Q: What does PET-OMAD-S (machine-learned potential) give for hcp magnesium metal in P6_3/mmc, #194?
A: The V/N is 22.4 Å³/atom.
As measured, Mg (P63/mmc) has a volume of 23.24 Å³/atom (diffraction).

Task: estimate the PBE result for rock-salt tin antimonide.
Answer: V/N 29.6 Å³/atom
Measurements on it find a volume of 28.79 Å³/atom (diffraction).

Task: estimate the PBEsol result for La4Sb3P in Pm-3m.
Answer: mass density 6.189 g/cc, mean NN distance 3.172 Å, lattice constant a 6.345 Å, avg. distance from P to its 6 NNs 3.172 Å and avg. distance from Sb to its 6 NNs 3.172 Å

Task: estimate the MS2 result for cesium silver bismuth chloride double perovskite (at 4 GPa).
Answer: V/N 28.4 Å³/atom
When Cs2AgBiCl6 (Fm-3m) at ambient pressure is measured, the volume is 31.43 Å³/atom (293 K, diffraction).

Q: What does PBEsol give for YScN2 in P3m1, #156?
A: The bulk modulus is 141 GPa.

Q: What does r²SCAN give for BeMoO4 in F-43m (remark: doubtful)?
A: The hole effective mass (harmonic mean over directions) is 2.419 mₑ.

Task: estimate the PBEsol result for YScSb2 in P4/mmm, #123.
Answer: transverse sound velocity v_t of the polycrystalline aggregate 2.524 km/s and Θ_D (elastic) 279.6 K

Q: What does PET-OMAD-S (machine-learned potential) give for ZrTaCu2 in P-6m2, #187?
A: The isotropic shear modulus μ (Hill approximation) is 16.82 GPa, the VRH-averaged elastic modulus E is 48.44 GPa, the single-crystal elastic constant C11 is 144.4 GPa, the single-crystal elastic constant C12 is 142.7 GPa, the single-crystal elastic constant C13 is 98.63 GPa and the single-crystal elastic constant C33 is 240.4 GPa.

Q: What does PBEsol give for zinc-blende ZnSe in F-43m, #216 (+2% biaxial strain in the (111) plane, other dimensions held)?
A: The energy difference ΔE with respect to the unstrained lattice is 6.986 meV per atom and the avg. in-plane stress (+ = tension) is 2.797 GPa.

Task: estimate the MACE-MPA-0 (machine-learned potential) result for shandite-type Ni3Sn2S2 (-2.4% uniaxial strain along [0001]).
Answer: V/N 16.3 Å³/atom
Measurements on unstrained Ni3Sn2S2 (R-3m) find a volume of 16.25 Å³/atom (diffraction).

Task: estimate the r²SCAN result for zinc-blende gallium antimonide in F-43m, #216.
Answer: theoretical bandgap energy 0.38 eV
In the lab, GaSb (F-43m) shows a band gap of 0.72 eV (sphalerite).

Task: estimate the PBEsol result for KRhO2 in R-3m, #166.
Answer: V/N 12.3 Å³/atom

Q: What does PET-OMAD-S (machine-learned potential) give for YAuSn in P6_3mc, #186?
A: The V/N is 22.7 Å³/atom.
In the lab, it shows a volume of 22.87 Å³/atom (diffraction).

Q: What does PBEsol give for antifluorite Na2Se in Fm-3m (+2% biaxial strain in the (110) plane, other dimensions held)?
A: The mean NN distance is 2.961 Å, the distance from selenium to the closest atom in its first coordination shell is 2.961 Å and the largest Se–ligand distance in the first coordination shell is 2.990 Å.

Task: estimate the PBEsol result for rock-salt SrTe in Fm-3m (at 2 GPa).
Answer: lattice constant a 6.491 Å, mass density 5.228 g/cc, mean NN distance 3.245 Å, distance from tellurium to the closest atom in its first coordination shell 3.245 Å, largest Te–ligand distance in the first coordination shell 3.245 Å and volumetric strain -4.877 %
In the lab, SrTe (rock salt, Fm-3m) at ambient pressure shows a = 6.65 Å. In the lab, SrTe (rock-salt, Fm-3m) at ambient pressure shows a density of 4.83 g/cm³.

Q: What does PBE give for Mg8Sn3Si in Pm-3m, #221?
A: The isotropic shear modulus μ (Hill approximation) is 28.04 GPa, the VRH-averaged elastic modulus E is 69.32 GPa, the maximum zone-centre phonon frequency ω_max of the modelled cell is 289.6 1/cm, the E_mix (ref. Mg2Si and Mg2Sn, both Fm-3m) is 14.35 meV per atom, the isotropic Poisson ratio (VRH) is 0.236 and the v_L (polycrystal) is 5.033 km/s.